Benchmark for CsBrF6 (R-3)

Lattice constant c: calculated: HSE06 8.165 Å; PBEsol 7.981 Å | lab: 7.963 Å (diffraction)